DFT results

crystal; symmetry; case; functional; remark; result; measured
monoclinic ordered Mg₀.₂₅Zn₀.₇₅O; Cm, no. 8; -; DFT-PBEsol; -; "cell parameter a 11.79 angstrom; unit cell dimension b 3.250 angstrom; unit cell dimension c 5.601 angstrom; ρ 5.003 g/cm^3; mean distance to the closest neighbouring atom 1.967 angstrom; β angle of the conventional unit cell 118.4 deg"; -
orthorhombic Cu1 Nb1; Cmcm, no. 63; -; AM05; doubtful; average vF 3.387 10⁵ m/s; -
monoclinic As2 Cr2 H2 O10 Pb1; C2/m, no. 12; -; DFT-PBE; -; average distance from the Cr site to its 6 nearest neighbors 2.009 angstrom; -
Ca2CdSnCl8; P4mm; -; PBE+D3(BJ); -; atomic volume 27.3 Å3/atom; -
CuCo2BiO4; C2/m; at 20 GPa; MACE-MPA-0 (machine-learned potential); -; atomic volume 10.6 Å3/atom; -
kyawthuite (bismuth antimonate); -; +1.2% shear, axes [010] and [001]; DFT-PBEsol; -; "E_strained − E_unstrained 0.548 meV/atom; tangential stress 1.117 GPa"; -
tetragonal Sr₂CuWO₆ (strontium copper tungstate); I4/m, no. 87; -; LAK; -; net magnetization 0.10 μ_B/atom; -
3C-SiC; F-43m; -3% biaxial strain in the (110) plane; GFN1-xTB (tight binding); -; atomic volume 10.8 Å3/atom; unstrained SiC (F-43m): volume = 10.35 Å³/atom (diffraction)
As1 Cl1 Cu1 Ga1; -; two-dimensional crystal, constrained to the CuScAsCl lattice; DFT-PBE; -; electronic density of states near the Fermi level (within about 0.2 eV) 0.659 states/eV per atom; -
trigonal ordered In₀.₅Al₀.₅Sb; P3m1, no. 156; [112̄0] axis strained by +2%, remaining dimensions unchanged; DFT-PBEsol; -; frequency of the lowest Γ-point optical mode (negative values denote imaginary frequencies) 35.80 1/cm; -
tetragonal ordered Zr₀.₂Ti₀.₈N; I4/m, no. 87; -; DFT-r2SCAN; -; "cell parameter a 6.826 angstrom; unit cell dimension c 4.337 angstrom; ρ 5.797 g/cm^3; mean distance to the closest neighbouring atom 2.099 angstrom"; -
rhombohedral Ge1 S4 Sb2; R3m, no. 160; ε_[112̄0] = +3%, uniaxial; rev-vdW-DF2; -; mean transverse strain ε_trans -1.017 %; -
orthorhombic Si2 Ti1 W1; Pmc2₁, no. 26; -; DFT-PBEsol; -; electronic density of states near the Fermi level (within about 0.2 eV) 0.700 states/eV per atom; -
Ir2NiGe2Si; P3m1; -; MACE-MPA-0 (machine-learned potential); -; atomic volume 14.8 Å3/atom; -
monoclinic ordered Sc₀.₂₅Al₀.₇₅N; C2/m, no. 12; constrained to the GaAl₃N₄ lattice; GLLB-SC; -; directional harmonic mean hole mass ⟨1/mh*⟩⁻¹ 0.571 m_e; -
orthorhombic TiO₂ (titanium dioxide); Pnma, no. 62; under biaxial strain of -1.5% in the (001) plane; Buckingham (force field); doubtful: it relaxed to a cell whose proportions differ from the given one's by over 8%; atomic volume 16.9 Å3/atom; unstrained TiO2 (P42/mnm): volume = 10.39 Å³/atom (300 K, diffraction)
tetragonal B1 In1 P2; P4̄m2, no. 115; -; DFT-PBE; without LO-TO splitting; maximum zone-center phonon frequency (no LO-TO splitting) 627 1/cm; -
Rh2O3; R-3c; -0.75% biaxial strain in the (10-10) plane; DFT-PBE; -; "directional harmonic mean hole mass ⟨1/mh*⟩⁻¹ 2.164 m_e; E_strained − E_unstrained 1.274 meV/atom; mean in-plane stress σ∥ (positive = tensile) -2.356 GPa"; -
rhombohedral Al1 N5 Sc3 Y1; R3m, no. 160; -; DFT-PBE; -; "ρ 4.624 g/cm^3; mean distance to the closest neighbouring atom 2.240 angstrom; cell parameter a 3.199 angstrom; unit cell dimension c 38.99 angstrom; average distance from the Y site to its 6 nearest neighbors 2.362 angstrom"; -
orthorhombic Hf1 O4 Sn1; Cmmm, no. 65; ε_[100] = -1.2%, uniaxial; DFT-PBEsol; without LO-TO splitting; maximum zone-center phonon frequency (no LO-TO splitting) 773 1/cm; -
rhombohedral C4 Ta3 Zr1; R3̄m, no. 166; -; SevenNet-l3i5 (machine-learned potential); -; ΔHf -0.72 eV atom⁻¹; -
cubic ordered BaZr₀.₅Ti₀.₅O₃; Fm3̄m, no. 225; [111] axis strained by -1.5%, remaining dimensions unchanged; DFT-PBE; -; calculated lowest direct bandgap 2.305 eV; -
SiGe; P3m1; -3% biaxial strain in the (11-20) plane; Tersoff (force field); -; atomic volume 20.4 Å3/atom; -
hexagonal ordered W₀.₅Mo₀.₅SSe; P6̄m2, no. 187; -; GFN1-xTB (tight binding); -; compression modulus 54 GPa; -